Simulation summary

Q: What does MACE-MPA-0 (machine-learned potential) give for HgInNO [Pmc2_1]?
A: The frequency of the lowest Γ-point optical mode (negative values denote imaginary frequencies) is 41.17 cm-1.

Q: What does RPA@r²SCAN give for B5N4Sb [I-4]?
A: The formation energy is -0.13 eV/atom.

Task: estimate the SOGGA11 result for LaScS2 [P4/mmm].
Answer: volume per atom 21.3 A^3/atom

Task: estimate the r²SCAN+rVV10 result for TiZrSnSe6 [R3].
Answer: cell length a 6.476 Å, c-axis length 18.57 Å, ρ 5.405 g/cc and mean NN distance 2.607 Å

Q: What does PBEsol give for Zr3PdPt2Zn3In3 [Imm2]?
A: The calculated Eg is 0.00 eV.

Task: estimate the r2SCAN result for Rb2Sc2F4Br3Cl [I4mm].
Answer: mean electronic dielectric constant ε∞ 2.756, static refractive index n(0) averaged over directions 1.660 and optical anisotropy Δn (ne − no) 0.170

Task: estimate the HISS result for HfTaTi3Ir [R3m].
Answer: DOS near EF (about ±0.4 eV) 0.634 states/eV per atom and excess enthalpy over a mechanical mixture of R-3m Ta2Ti3Ir and R-3m Hf2Ti3Ir -3.005 meV atom⁻¹

Q: What does PBEsol give for Hf4N [Pm-3m]?
A: The DOS near EF (about ±0.2 eV) is 0.846 states/eV per atom.

Q: What does HISS give for Ba2Rh2Zn [R-3m]?
A: The calculated Eg is 0.00 eV.

Task: estimate the r2SCAN result for LiCaN [P42/mmc].
Answer: formation energy -0.79 eV/atom
In the lab, LiCaN (Pnma) shows a formation enthalpy of -217 kJ/mol (powder, high-temperature oxide melt drop solution calorimetry).

Task: estimate the PBEsol result for LuNbSe4 [C2/c].
Answer: volume per atom 23.2 A^3/atom

Q: What does PBEsol give for Y2ScInN4 [Pmmm] (remark: doubtful)?
A: The static k value is 175.6.

Q: What does HSE06 give for MgCd2ZnTe4 [R3m]?
A: The cell length a is 4.548 Å, the c-axis length is 44.68 Å, the ρ is 5.135 g/cc and the mean NN distance is 2.761 Å.

Q: What does r²SCAN+rVV10 give for Na2NiSnTe4 [I-4]?
A: The volume per atom is 30.2 A^3/atom.

Q: What does B1WC give for InPS2Se2 [P1]?
A: The volume per atom is 25.5 A^3/atom.

Task: estimate the PBEsol result for BaCuZnSn [R3m].
Answer: formation energy -0.26 eV/atom